First-principles data

We ran r2SCAN+rVV10 on the perovskite phase of GdScO$_{3}$ (space group Pnma, zero stress, pseudocubic axes with a ≤ b ≤ c) and found that its cell length a is 3.949 Å, its lattice parameter b is 3.952 Å, its lattice parameter c is 3.952 Å and its cell volume per formula unit is 61.59 Å3.
When vacancy-compensated In-doped ZnO in the layered hexagonal phase, kept flat, with 4.17% In and 2.08% vacancies per cation site (stress-free, Zn$_{45}$In$_{2}$O$_{48}$ SQS supercell, one configuration) is calculated with LDA (remark: not checked against measurements), the a-axis lattice parameter is 3.386 Å and the lattice constant c is 4.430 Å.
When Al$_{0.83}$Sc$_{0.17}$N in the NaCl (B1) structure containing 4.17% gadolinium on the metal sites (stress-free, Al$_{38}$Sc$_{8}$Gd$_{2}$N$_{48}$ SQS supercell, one configuration) is calculated with r2SCAN+rVV10 (remark: not checked against measurements), the a-axis lattice parameter is 4.183 Å.
When WC-type niobium(III) nitride is calculated with PBEsol, the a-axis length is 2.935 Å and the lattice parameter c is 2.856 Å. In the lab, NbN (P-6m2) shows a = 2.95 Å (WC type, Nb-rich limit of homogeneity range).
When the 180° DW on (10$\bar{1}$0) in wurtzite-type Al$_{0.546}$Sc$_{0.454}$N (zigzag IDB*, single disorder realization, 216 sites) is calculated with r2SCAN+rVV10, the a-axis length of the single-domain crystal is 3.337 Å and the unit-cell parameter c in the single-domain state is 4.922 Å.
When wz-GaN:Ca,Ge with 16.7% Ca and 16.7% Ge as percentages of all cation sites (stress-free, Ga$_{32}$Ca$_{8}$Ge$_{8}$N$_{48}$ SQS supercell, one configuration) is calculated with PBEsol (remark: not checked against measurements), the a-axis lattice parameter is 3.272 Å and the lattice constant c is 5.271 Å.
When rock salt GaN with Zn on 8.33% of the cation sites and Ta on 4.17% of the cation sites (stress-free, one quasi-random Ga42Zn4Ta2N48 cell) is calculated with r2SCAN+rVV10 (remark: not checked against measurements), the a-axis lattice parameter is 4.235 Å.
We ran r²SCAN on zinc blende Al0.75Sc0.25N with Ge on 18.8% of the cation sites and compensating vacancies on 6.25% of the cation sites (stress-free, one quasi-random Al24Sc12Ge9N48 cell) (remark: not checked against measurements) and found that its a-axis lattice parameter is 4.497 Å.
When zb-Al$_{0.75}$Sc$_{0.25}$N:In with In on 2.08% of cation sites (stress-free, Al$_{35}$Sc$_{12}$InN$_{48}$ SQS supercell, one configuration) is calculated with r2SCAN+rVV10 (remark: not checked against measurements), the a-axis lattice parameter is 4.502 Å.
When Zn$_{0.67}$Mg$_{0.33}$O in the flat-layer P6_3/mmc-type hexagonal structure (planarity imposed), 16.7% of cation sites occupied by Be (stress-free, Zn$_{24}$Mg$_{16}$Be$_{8}$O$_{48}$ SQS supercell, one configuration) is calculated with r2SCAN+rVV10 (remark: not checked against measurements), the a-axis lattice parameter is 3.300 Å and the lattice constant c is 4.434 Å.
We ran LDA on anatase-type TiO$_{2}$ containing 2 interstitial H and 2 Ti-site In for every 8 formula units (lowest-energy config. found, stress σ = 0, s.g. P1, ideal anatase axes a ≤ b) (remark: not checked against measurements) and found that its cell length a is 3.741 Å, its lattice parameter b is 3.750 Å, its lattice parameter c is 10.169 Å, its cell volume per formula unit is 35.66 Å3 and its max(abs(α − 90°), abs(β − 90°), abs(γ − 90°)) is 1.2 °.
We ran HSE06 on wurtzite GaN alloyed with Lu at 50% of the cation sites (stress-free, Ga$_{24}$Lu$_{24}$N$_{48}$ SQS supercell, one configuration) (remark: not checked against measurements) and found that its a-axis lattice parameter is 3.488 Å and its lattice constant c is 5.248 Å.
We ran LDA on zb-Al$_{0.67}$Sc$_{0.33}$N:Y with Y on 8.33% of cation sites (stress-free, Al$_{28}$Sc$_{16}$Y$_{4}$N$_{48}$ SQS supercell, one configuration) (remark: not checked against measurements) and found that its a-axis lattice parameter is 4.563 Å.
We ran r²SCAN on cubic Laves phase TaCr$_{2}$ and found that its a-axis length is 6.893 Å. Measurements on it find a = 6.961 Å (C15 Cu2Mg type, low-temperature phase).
We ran LDA on wurtzite GaN alloyed with Er at 33.3% of the cation sites (stress-free, Ga$_{32}$Er$_{16}$N$_{48}$ SQS supercell, one configuration) (remark: not checked against measurements) and found that its a-axis lattice parameter is 3.352 Å and its lattice constant c is 5.238 Å.
We ran LDA on wurtzite GaN alloyed with B at 2.08% of the cation sites (stress-free, Ga$_{47}$BN$_{48}$ SQS supercell, one configuration) (remark: not checked against measurements) and found that its a-axis lattice parameter is 3.140 Å and its lattice constant c is 5.120 Å.
When polar orthorhombic (Pca21) HfO2 with Ba on 3.12% of the cation sites and compensating vacancies on 1.56% of the O sites ((111) film at +1% biaxial strain, one quasi-random Hf31BaO63 cell) is calculated with r²SCAN (remark: not checked against measurements), the a-axis lattice parameter is 5.293 Å, the lattice constant b is 5.054 Å and the lattice constant c is 5.101 Å.
When wurtzite GaN with Hf on 6.25% of the cation sites and compensating vacancies on 2.08% of the cation sites (stress-free, one quasi-random Ga44Hf3N48 cell) is calculated with HSE06 (remark: not checked against measurements), the a-axis lattice parameter is 3.214 Å and the lattice constant c is 5.194 Å.
When a periodic (110) heterostructure of rutile-structured TiO$_{2}$ and GeO$_{2}$ (1 and 1 cation planes in turn, stress-free, space group Pmm2, the ideal rutile cell's axes a ≤ b) is calculated with PBEsol (remark: not checked against measurements), the cell length a is 4.529 Å, the lattice parameter b is 4.529 Å, the lattice parameter c is 2.901 Å, the cell volume per formula unit is 29.75 Å3 and the max(abs(α − 90°), abs(β − 90°), abs(γ − 90°)) is 0.1 °.
When ZrPdSi [Pnma] (axes b < a < c) is calculated with r²SCAN, the a-axis length is 6.637 Å, the lattice parameter b is 3.897 Å and the lattice parameter c is 7.613 Å. When it is measured, a = 6.59, b = 3.89, c = 7.57 Å (quoted from experiment, on the paper's own axes).
When layered hexagonal (held flat) GaN with Y on 16.7% of the cation sites (stress-free, one quasi-random Ga40Y8N48 cell) is calculated with r2SCAN+rVV10 (remark: not checked against measurements), the a-axis lattice parameter is 3.420 Å and the lattice constant c is 4.743 Å.
We ran PBEsol on Ruddlesden-Popper Sr2HfO4 ((001) film at -2% biaxial strain, space group Pbca, the ideal Ruddlesden-Popper cell's axes a ≤ b) (remark: not checked against measurements) and found that its cell length a is 4.029 Å, its lattice parameter b is 4.029 Å, its lattice parameter c is 12.835 Å, its cell volume per formula unit is 104.16 Å3 and its mean metal–anion–metal bridging angle between octahedra is 156.7 °.
When wurtzite AlN with Mg on 33.3% of the cation sites and V on 16.7% of the cation sites (stress-free, one quasi-random Al24Mg16V8N48 cell) is calculated with PBEsol (remark: not checked against measurements), the a-axis lattice parameter is 3.222 Å and the lattice constant c is 5.006 Å.
We ran RPBE on B32 LiCd and found that its a-axis length is 6.848 Å. Measurements on it find a = 6.703 Å (cubic).
When wurtzite AlN alloyed with Y at 33.3% of the cation sites (film orientation (0001), -1% biaxial strain, Al$_{32}$Y$_{16}$N$_{48}$ simulation cell, one quasi-random structure) is calculated with LDA (remark: not checked against measurements), the a-axis lattice parameter is 3.291 Å and the lattice constant c is 5.167 Å.
When YAuSn [P6$_{3}$mc, No. 186] is calculated with r²SCAN, the a-axis length is 4.669 Å and the lattice parameter c is 7.483 Å. In experiments on it, a = 4.636, c = 7.373 Å (diffraction).
When Ruddlesden-Popper Sr2TiO4 ((001) film clamped to the lattice of SrVO3, space group I4/mmm, the ideal Ruddlesden-Popper cell's axes a ≤ b) is calculated with LDA (remark: not checked against measurements), the cell length a is 3.776 Å, the lattice parameter b is 3.776 Å, the lattice parameter c is 12.503 Å, the cell volume per formula unit is 89.15 Å3 and the mean metal–anion–metal bridging angle between octahedra is 180.0 °.
We ran PBEsol on the RP-type layered perovskite Sr$_{2}$TiO$_{4}$ ((001)-oriented film under +1% biaxial strain, space group I4/mmm, axes of the ideal Ruddlesden-Popper cell with a ≤ b) (remark: not checked against measurements) and found that its cell length a is 3.911 Å, its lattice parameter b is 3.911 Å, its lattice parameter c is 12.416 Å, its cell volume per formula unit is 94.95 Å3 and its mean metal–anion–metal bridging angle between octahedra is 180.0 °.
We ran r²SCAN on calcium and tantalum co-doped AlN, rocksalt phase, at 4.17% and 2.08% of the cation sites, respectively (stress-free, Al$_{45}$Ca$_{2}$TaN$_{48}$ SQS supercell, one configuration) (remark: not checked against measurements) and found that its a-axis lattice parameter is 4.092 Å.
We ran PBEsol on a perovskite SrTiO$_{3}$ supercell of 4 formula units with 1 Sr replaced by La and another 1 by Na (zero-stress geometry in P1, lowest-energy atomic arrangement found, axes chosen so that a$_{pc}$ ≤ b$_{pc}$ ≤ c$_{pc}$) (remark: not checked against measurements) and found that its cell length a is 3.861 Å, its lattice parameter b is 3.864 Å, its lattice parameter c is 3.892 Å, its cell volume per formula unit is 58.08 Å3 and its mean metal–anion–metal bridging angle between octahedra is 165.9 °.
We ran r2SCAN+rVV10 on Al$_{0.83}$Sc$_{0.17}$N in the NaCl (B1) structure containing 2.08% yttrium on the metal sites (stress-free, Al$_{39}$Sc$_{8}$YN$_{48}$ SQS supercell, one configuration) (remark: not checked against measurements) and found that its a-axis lattice parameter is 4.152 Å.
We ran r2SCAN+rVV10 on rocksalt-structured Zn$_{0.67}$Mg$_{0.33}$O with substitutional Y (4.17% of cation sites) and charge-compensating cation vacancies (2.08% of cation sites) (stress-free, Zn$_{29}$Mg$_{16}$Y$_{2}$O$_{48}$ SQS supercell, one configuration) (remark: not checked against measurements) and found that its a-axis lattice parameter is 4.265 Å.